First-principles data

Na2ZnV2O7 (P-421m); DFT (r2SCAN); atomic volume: 14.3 Å³/atom
BaPbSe2 (R-3m, no. 166); r2SCANh; total magnetic moment per atom: 0.00 μB/atom
Ra2ScNbO6 (Pma2, no. 28); DFT (r2SCAN); density: 7.72 g/cc; formation energy with respect to competing phases: 36 meV per atom; E_coh: 6.34 eV per atom
Gd3GaN (Pm-3m); DFT (r2SCAN); B_0: 88 GPa
BiCl3 (bismuth trichloride) (Pnma, no. 62); r2SCAN+D4; total magnetic moment per atom: 0.00 μB/atom
LiTlZn2S4 (I-4, no. 82); r2SCAN with spin-orbit coupling; spin-orbit split-off energy Δ_SO (r2SCAN): 0.068 eV; r2SCAN spin splitting at the valence band maximum: 0.000 meV; r2SCAN Rashba coefficient α_R at the valence band maximum: 0.06 eV Å; conduction-band-edge spin splitting calculated with r²SCAN: 0.000 meV; r2SCAN Rashba coefficient α_R at the CBM: 0.01 eV Å
Ba2TaMoO6 (Fm-3m, no. 225); hybrid DFT (HSE06); E_form: -2.81 eV per atom
BiCuW2O8 (P-1, no. 2); DFT-PBE; computed VBM–CBM gap: 1.30 eV [measured: smallest direct gap = 1.95 eV (triclinic, powder, UV-vis absorption)]
Bi4O5Se (P-1); r2SCAN+rVV10; density: 9.42 g/cc; E_coh: 3.91 eV per atom
CsSnSb (Imm2, no. 44); hybrid DFT (HSE06); computed VBM–CBM gap: 1.19 eV
K2CrO4 (potassium chromate(VI)) (P-3m1, no. 164); hybrid DFT (HSE06); computed smallest valence-to-conduction band separation at the same k-point: 4.59 eV
Mn3Ir4 (Cmcm, no. 63); DFT (r2SCAN); E_form: -0.40 eV per atom
KCu2F5 (Cmmm, no. 65); DFT (r2SCAN); maximum on-site magnetic moment: 0.72 Bohr magnetons; spontaneous magnetization: 0.00 T; E(lowest non-FM order) − E(FM): -82 meV per magnetic atom
Lu3Ni2TaO9 (Cc, no. 9); r2SCAN+U; total magnetic moment per atom: 0.00 μB/atom
Ba2SiS4 (barium thiosilicate) (Pnma, no. 62); r2SCAN+rVV10; density: 3.94 g/cc; formation energy with respect to competing phases: -36 meV per atom; E_coh: 5.00 eV per atom [measured: density = 3.93 g/cm³ (orthorhombic, X-ray density)]
CsCr2S2F (P4/mmm, no. 123); r2SCAN+rVV10; density: 4.20 g/cc; formation energy with respect to competing phases: 246 meV per atom; E_coh: 3.93 eV per atom; total density of states (TDOS) at E_F: 0.61 per eV per atom
Mg5CdSn3 (P3m1, no. 156); DFT (r2SCAN); E_form: -0.20 eV per atom
LuMgPb (I4/mmm); DFT (r2SCAN); total magnetic moment per atom: 0.00 μB/atom
Tl4PbO3 (R3m); DFT (r2SCAN); E_form: -0.72 eV per atom
NaMoTe2 (R-3m); DFT (r2SCAN); total magnetic moment per atom: 0.00 μB/atom
Eu3Sn (Pm-3m, no. 221); DFT (r2SCAN); B_0: 30 GPa
Sc5As3P (P4/nmm, no. 129); DFT (r2SCAN); computed VBM–CBM gap: 0.00 eV
KBa2GdO4 (P-421c, no. 114); r2SCAN+rVV10; density: 5.31 g/cc; formation energy with respect to competing phases: 148 meV per atom; E_coh: 5.39 eV per atom
CeNiIn2 (Cmcm, no. 63); DFT (r2SCAN); atomic volume: 22.0 Å³/atom